Relaxed structures from a DFT study of Ag on Be's site in BeO (P63mc)

They can include metastable forms and reference structures, such as a clean host or a free molecule. Learned potentials proposed many of the starting structures, and made any amorphous part.

A periodic cell (AgBe51O52, charge +2, net moment 3 μB), relaxed in DD-RSH-CAM with forces of up to 0.21 eV/Å left:
104
Lattice="6.7271 6.991 0 -2.6908 9.3213 0 4.0363 2.3303 8.741" pbc="T T T"
Be 1.442 3.985 0.038
Be 5.324 6.082 0.037
Be 0.007 6.211 0.008
Be 2.688 6.225 0.01
Be -1.306 8.409 0.036
Be 1.333 8.537 0.008
Be 3.895 8.577 0.036
Be 0.145 10.892 0.038
Be 2.714 10.887 0.008
Be 5.294 10.992 0.035
Be 1.345 13.18 0.007
Be 4.014 13.218 0.007
O 0 6.213 1.65
O -1.345 8.544 1.648
O 1.341 8.544 1.649
O 4.032 8.546 1.648
O 5.383 10.882 1.648
O 1.349 3.886 1.655
O 4.031 3.878 1.659
O 2.693 6.217 1.657
O 5.371 6.213 1.654
O 0.004 10.874 1.653
O 2.699 10.877 1.652
O 4.029 13.212 1.652
O 6.728 8.545 1.878
Be 2.694 3.106 2.201
Be 4.021 5.429 2.196
Be 1.345 5.456 2.193
Be 0.01 7.758 2.198
Be 2.675 7.768 2.196
Be 1.362 10.088 2.192
Be 4.036 10.102 2.2
Be 2.693 12.427 2.188
Be 5.381 12.446 2.194
Be 4.035 14.756 2.196
Be 5.323 7.74 2.254
Be -1.291 10.062 2.254
Be 6.724 10.164 2.253
O 1.342 5.443 3.825
O 0 7.766 3.834
O 2.687 7.771 3.83
O 1.348 10.092 3.824
O 4.04 10.096 3.831
O 5.383 12.433 3.829
O 4.039 14.762 3.825
O 2.696 3.109 3.855
O 4.033 5.426 3.854
O 5.367 7.762 3.859
O 8.085 7.756 3.859
O 6.724 10.115 3.859
O 2.684 12.432 3.851
Be 4.036 3.882 4.315
Be 2.673 6.228 4.348
Be 2.692 10.855 4.344
Be 4.053 13.214 4.345
Be 1.334 3.904 4.36
Be 5.396 6.214 4.36
Be 1.341 8.542 4.366
Be 4.024 8.546 4.377
Be 6.728 8.547 4.381
Be 0.01 10.855 4.36
Be 5.371 10.886 4.376
Be 6.727 13.21 4.367
Be 5.386 15.521 4.379
O 2.677 6.232 5.991
O 5.401 6.223 5.997
O 4.035 8.54 6.022
O 9.413 8.524 5.997
O 1.337 8.551 6.019
O 6.731 8.55 6.025
O 2.69 10.854 5.989
O 5.371 10.88 6.022
O 8.054 10.889 5.997
O 4.057 13.211 5.99
O 6.735 13.207 6.02
O 5.379 15.525 6.026
O 4.036 3.883 6.171
Be 2.608 3.062 6.426
Be 4.036 5.532 6.425
Be 2.773 12.38 6.42
Be 8.06 7.745 6.542
Be 2.676 7.791 6.537
Be 5.391 7.784 6.539
Be 1.341 10.091 6.533
Be 4.042 10.081 6.537
Be 6.704 10.103 6.538
Be 5.406 12.43 6.538
Be 8.07 12.44 6.534
Be 4.045 14.755 6.537
Be 6.727 14.757 6.55
O 4.039 5.806 8.11
O 9.098 9.918 8.11
O 3.005 12.247 8.109
O 6.712 5.413 8.215
O 8.042 7.72 8.21
O 2.662 7.818 8.204
O 5.4 7.799 8.205
O 4.05 10.064 8.2
O 6.685 10.096 8.203
O 5.439 12.427 8.206
O 8.101 12.424 8.21
O 6.727 14.758 8.213
O 8.06 17.115 8.211
Ag 4.04 3.883 8.637

A periodic cell (AgBe51O52, charge -3), relaxed in r2SCAN with forces of up to 0.19 eV/Å left:
104
Lattice="6.7271 6.991 0 -2.6908 9.3213 0 4.0363 2.3303 8.741" pbc="T T T"
Ag 0.115 1.488 0.004
Be 0.018 6.181 0.019
Be 1.313 8.558 0.001
Be -0.225 10.878 0.016
Be 2.726 10.875 0.023
Be 4.024 13.25 0.008
O 1.354 3.89 1.686
O 4.034 3.874 1.665
O 0.01 6.19 1.679
O 2.7 6.217 1.669
O 5.368 6.213 1.671
O -1.312 8.486 1.688
O 1.346 8.534 1.674
O 4.03 8.543 1.664
O 0.073 10.88 1.706
O 2.732 10.875 1.68
O 5.394 10.886 1.662
O 4.031 13.217 1.664
Be -1.433 10.155 1.77
Be 2.688 3.08 2.204
Be 1.355 5.433 2.194
Be 4.038 5.427 2.187
Be 0.001 7.763 2.203
Be 2.686 7.773 2.19
Be 1.351 10.088 2.185
Be 4.068 10.089 2.191
Be 2.692 12.428 2.184
Be 5.386 12.433 2.189
Be 4.051 14.792 2.182
Be 5.343 7.752 2.277
Be 6.732 10.134 2.275
O 6.688 8.562 2.402
O 4.019 5.415 3.84
O 1.351 5.463 3.839
O 2.67 7.78 3.844
O 1.356 10.075 3.822
O 4.062 10.087 3.836
O 2.689 12.425 3.824
O 5.376 12.445 3.827
O 4.03 14.785 3.818
O 2.68 3.106 3.857
O 0.004 7.748 3.86
O 5.252 7.704 3.941
O 6.721 10.239 3.942
O 8.131 7.725 4.034
Be 6.757 8.526 4.028
Be 2.69 10.837 4.326
Be 4.051 13.242 4.324
Be 1.343 3.917 4.406
Be 4.021 3.872 4.378
Be 2.681 6.229 4.362
Be 5.37 6.2 4.397
Be 1.328 8.542 4.38
Be 4.012 8.542 4.434
Be -0.01 10.845 4.384
Be 5.371 10.904 4.431
Be 6.722 13.206 4.393
Be 5.389 15.553 4.401
O 2.663 10.797 5.907
O 4.082 13.265 5.904
O 4.038 3.887 6.009
O 2.661 6.239 5.979
O 5.408 6.215 6.006
O 1.329 8.533 6.027
O 9.44 8.539 6.02
O 8.057 10.913 6.015
O 6.722 13.203 6.034
O 4.018 8.546 6.066
O 6.717 8.564 6.105
O 5.346 10.89 6.06
O 5.389 15.514 6.062
Be 2.778 12.378 6.405
Be 2.643 3.085 6.539
Be 4.035 5.498 6.524
Be 8.05 7.78 6.538
Be 1.338 10.101 6.544
Be 2.68 7.778 6.585
Be 5.408 7.785 6.578
Be 4.007 10.125 6.63
Be 6.707 10.086 6.571
Be 5.338 12.432 6.639
Be 8.068 12.439 6.567
Be 4.041 14.753 6.552
Be 6.717 14.75 6.58
O 3.308 12.073 7.771
O 3.996 5.829 8.04
O 9.072 9.941 8.066
O 6.731 5.43 8.19
O 8.058 7.704 8.23
O 2.635 7.826 8.231
O 5.424 7.777 8.248
O 6.662 10.111 8.238
O 5.528 12.43 8.249
O 8.107 12.441 8.213
O 6.738 14.761 8.23
O 8.058 17.096 8.186
O 4.067 9.983 8.258
Be 5.364 6.19 8.737
Be 6.738 8.549 8.729
Be 9.396 8.556 8.729
Be 8.017 10.865 8.731
Be 2.667 10.977 8.721
Be 9.416 13.258 8.733
Be 5.366 15.504 8.74
